{"compound": "Mg3CdTeS3", "space_group": "R3m", "system": "+0.5% uniaxial strain along [11-20]", "method": "PBEsol", "low-frequency dielectric constant": 8.0}
{"compound": "Al2In", "space_group": "C2/m", "method": "PBEsol", "remark": "without LO-TO splitting", "maximum zone-center phonon frequency (no LO-TO splitting) [cm-1]": 267}
{"compound": "Sc3BiSbTe", "space_group": "C2/c", "method": "HSE06", "formation enthalpy [eV atom⁻¹]": -1.12}
{"compound": "Pd₃Ir", "space_group": "Pm-3m", "method": "RPA@r²SCAN", "formation enthalpy [eV atom⁻¹]": 0.14}
{"compound": "AuCrSc₂C", "space_group": "P4/mmm", "system": "at 4 GPa", "method": "r²SCAN+rVV10", "V/N [Å^3/atom]": 15.5}
{"compound": "ordered ZnS₀.₂₅Se₀.₂₅Te₀.₅", "space_group": "Cm", "method": "HSEsol", "calculated bandgap [eV]": 1.33}
{"compound": "TaAlPbSrO₆", "space_group": "F-43m", "method": "vdW-DF2", "remark": "doubtful: the cell and its end members may not have kept one structure", "energy relative to the composition-weighted average of Sr₂AlTaO₆ and Pb₂AlTaO₆ in their Fm-3m forms [meV/atom]": 0.363}
{"compound": "Mg₂PN₃", "space_group": "Cmc2₁", "observed": "band gap = 5.3 eV (powder, N K-edge X-ray emission and absorption spectroscopy)", "method": "DD-r²SCANH", "calculated bandgap [eV]": 6.12}
{"compound": "AuZn3", "space_group": "Pm-3m", "system": "on the lattice of AuNi3", "method": "HISS", "remark": "without LO-TO splitting", "maximum zone-center phonon frequency (no LO-TO splitting) [cm-1]": 263}
{"compound": "AlAg₂YGd₂", "space_group": "I4mm", "method": "PBEsol", "crystal density [g cm⁻³]": 7.692, "average nearest-neighbour interatomic distance [Å]": 3.103, "lattice parameter a [Å]": 5.068, "c-axis length [Å]": 21.72, "average bond length from Y to its 8 closest atoms [Å]": 3.114, "average bond length from Gd to its 8 closest atoms [Å]": 3.114}
{"compound": "SrCaZnAs2", "space_group": "Cmc21", "system": "+0.8% biaxial strain in the (100) plane", "method": "OFR2", "calculated bandgap [eV]": 0.87}
{"compound": "Ti₃P₄", "space_group": "Pnma", "method": "HSE12", "density of states within about 0.4 eV of the Fermi energy [states/eV per atom]": 0.249}
{"compound": "BiBa₂Rb₂Sb", "space_group": "P-4m2", "system": "on the lattice of K2Ba2BiSb", "method": "HSE06", "min. optical phonon freq. at Γ (imag. as negative) [cm-1]": 26.14}
{"compound": "B₄P₂AsSb", "space_group": "R3m", "system": "at 12 GPa", "method": "PET-MAD-S 1.6 (machine-learned potential)", "V/N [Å^3/atom]": 12.8}
{"compound": "AlAu₂Mg", "space_group": "P4/mmm", "method": "PBEsol", "formation enthalpy [eV atom⁻¹]": -0.49}
{"compound": "Cs₂SiP₂", "space_group": "Ibam", "system": "on the lattice of Cs2GeP2", "method": "PBEsol", "min. optical phonon freq. at Γ (imag. as negative) [cm-1]": 38.99, "average ε_∞": 5.815, "static refractive index n(0) averaged over directions": 2.411}